Benchmark for low-temperature lawsonite CaAl2Si2O7(OH)2·H2O (Pna21)

Volume
- calculated, DFT-r2SCAN: 8.84 Å³/atom
- experiment: 8.84 Å³/atom (110 K, diffraction)